Q: What does r²SCAN give for K2IrF6 (P-3m1)?
A: The atomic volume is 14.6 Å3/atom.
Measurements on K2IrF6 (P-3m1) find a volume of 15.00 Å³/atom (diffraction).